Ag1 Ca2 In1 Te4 in I-42m, #121; LDA; hole mass (harmonic mean over directions): 1.364 m_e; elastic constant C11: 39.12 GPa; elastic constant C12: 35.99 GPa; elastic constant C13: 34.01 GPa; elastic constant C33: 49.24 GPa
Ni1 Ru2 Sc3 in P4/mmm, #123; SevenNet-l3i5 (machine-learned potential); volume: 16.4 Å³ per atom
ordered W0.8Mo0.2 in Fmmm, #69; PBEsol; lowest optical phonon at the zone centre (negative if imaginary): 79.16 cm⁻¹
ordered Cd0.5Zn0.5S0.75Se0.25 in R3m, #160; PBEsol; hole mass (harmonic mean over directions): 0.290 m_e; shear modulus (Hill average): 22.69 GPa; Young's modulus (Hill average): 61.00 GPa; elastic constant C11: 99.32 GPa; elastic constant C12: 47.62 GPa
Al4 As3 In2 P3 in P3m1, #156, biaxially strained by +2% in the (0001) plane, cell otherwise fixed; PBEsol; lowest optical phonon at the zone centre (negative if imaginary): 36.75 cm⁻¹
As1 Ba1 O6 Rh1 in P312, #149; PBEsol+SOC; largest spin moment on one atom: 0.987 μB; largest orbital moment on one atom, in size: 0.017 μB
Cu3P in P6322; SG4; volume: 13.6 Å³ per atom [measured: Cu3P (P63cm): volume = 12.48 Å³/atom (diffraction)]
Ti3Mg2 in R-3m; PET-OMat-S (machine-learned potential); elastic constant C44: 25.94 GPa; Poisson's ratio (Hill average): 0.344; longitudinal speed of sound in a polycrystal: 5.109 km/s; transverse speed of sound in a polycrystal: 2.493 km/s; elastic Debye temperature: 312.4 K
orthorhombic V2O5 in Pmmn, #59; OFR2 (remark: doubtful: it includes the strain energy of another functional's geometry); energy of formation: -2.37 eV per atom [measured: formation enthalpy = -1551 kJ/mol (powder, 298 K, standard enthalpy quoted from the CRC Handbook)]
As1 Br2 Cd4 Sb1 in I-4, #82; PBEsol; calculated smallest direct gap: 0.519 eV
Ag1 Cs2 Li1 O4 Th1 in Cm, #8; LDA; mean electron mass: 0.66 electron masses
Cu1 Ir2 Zn1 in P4mm, #99, uniaxial [100] strain of +0.75%; r²SCAN; density of states within about 0.2 eV of the Fermi level: 0.713 states/eV per atom; mean Fermi velocity: 3.696 10⁵ m/s; energy relative to the unstrained cell: 0.679 meV/atom; uniaxial stress, positive in tension: 1.914 GPa
Pd1 Se1 Sr2 in R-3m, #166; mTASK; mean electron mass: 0.26 electron masses
ZnSiN2 in R3m; optB88-vdW; energy of formation: -0.83 eV per atom
Ba2 Ge2 Rh1 Ru1 in P-4m2, #115, uniaxial [100] strain of +1%; SCAN+rVV10; calculated band gap: 0.00 eV
Rb2PtSe2 in Immm, +1.2% biaxial strain in the (100) plane; r²SCAN; static permittivity: 8.9